{"formula": "Gd2ScO2", "sg": "I4/mmm", "xc": "PET-OMat-S (machine-learned potential)", "remark": "without LO-TO splitting", "highest-frequency Γ mode without LO–TO splitting [1/cm]": 480}
{"formula": "PtIn4", "sg": "Im-3m", "xc": "HSE06 hybrid DFT", "atomic volume [Å3/atom]": 25.2}
{"formula": "Pt3RhCo6", "sg": "P3m1", "xc": "HSE06 hybrid DFT", "calculated bandgap energy [eV]": 0.00}
{"formula": "Mn2Co4AlGe", "sg": "R-3m", "xc": "r2SCAN meta-GGA", "E_form [eV/atom]": -0.35}
{"formula": "KSnAs", "sg": "P63mc", "case": "+1% biaxial strain in the (10-10) plane", "xc": "SCAN", "atomic volume [Å3/atom]": 31.9, "observed": "unstrained KSnAs (P63mc): volume = 31.13 Å³/atom (diffraction)"}
{"formula": "MgScAg2", "sg": "P4/mmm", "xc": "PET-OMat-S (machine-learned potential)", "frequency of the lowest Γ-point optical mode (negative values denote imaginary frequencies) [1/cm]": 88.53}
{"formula": "MgPb3Sn2Se6", "sg": "P3m1", "xc": "r2SCAN meta-GGA", "lattice constant a [Å]": 4.241, "c-axis lattice parameter [Å]": 20.99, "D_calc [g/cc]": 6.892, "⟨dNN⟩ [Å]": 2.980, "distance from selenium to the closest atom in its first coordination shell [Å]": 2.835, "longest Se bond length in the first coordination shell [Å]": 3.099}
{"formula": "rhombohedral perovskite LaCuO3", "case": "+2% uniaxial strain along [11-20]", "xc": "BEEF-vdW", "calculated bandgap energy [eV]": 0.00}